Ba4AuAsS3 in P63/mmc; r²SCAN; cell volume per atom 31 Å3/atom
ZrHf2CN2 in P63/mmc; r²SCAN; cell volume per atom 12 Å3/atom
ilmenite magnesium titanate; HSE06; cell volume per atom 10 Å3/atom [measured: volume 10.25 Å³/atom (diffraction)]
Be3GeTe5 in P1; r2SCAN+rVV10; cell volume per atom 26 Å3/atom
SrCu in P63/mmc; r²SCAN; cell volume per atom 31 Å3/atom
BaTaReO11P2 in R3; r²SCAN; cell volume per atom 14 Å3/atom
CsRbBa2Hf2Ta2O12 in Pmma; r²SCAN; cell volume per atom 15 Å3/atom
WBiBaKO6 in R3; r²SCAN; cell volume per atom 15 Å3/atom